DFT results

Crystal; Space group; System; measured; Method; Remark; Result
B2 MnNi; -; on the lattice of MnZn; -; PBEsol; -; "density of electronic states g(E) within roughly 0.2 eV on either side of the Fermi level 0.759 states/eV per atom; mean Fermi speed 3.671 10⁵ m/s; spin polarisation of the electronic states near the Fermi level -55.08 %; maximum site-projected spin moment 3.557 Bohr magnetons"
AgAuSn; I4/mmm; -3% uniaxial strain along [110]; -; PBEsol; -; computed E_gap 0.0 eV
WMoN2; Imm2; -1.2% uniaxial strain along [010]; -; MACE-MPA-0 (machine-learned potential); -; V/N 10 Å^3/atom
beta-SbO2; -; -0.8% uniaxial strain along [001]; unstrained SbO2 (Pna21): band gap = 3.26 eV (powder, UV-vis absorption at room temperature); HSE06@PBE; -; computed minimum direct band gap 3.350 eV
ZrMoC2; P4/mmm; on the lattice of TaMoC2; -; LDA; -; "density of electronic states g(E) within roughly 0.2 eV on either side of the Fermi level 0.398 states/eV per atom; mean Fermi speed 6.503 10⁵ m/s"
W2MoGe3Si3; I4mm; -; -; LDA; doubtful: it includes the strain energy of another functional's geometry; ΔH_f -0.3 eV/atom
CuAu-type InGaP2; -; -; Ga0.5In0.5P (alloy, F-43m): band gap = 1.92 eV (298 K, totally disordered alloy, near 1:1 Ga:In); HSE06; -; computed minimum direct band gap 1.883 eV
TaNbC; P3m1; -; -; PBEsol; -; c-axis resistivity scaling figure of merit (ρ_0λ) 24.38 10⁻¹⁶ Ω m²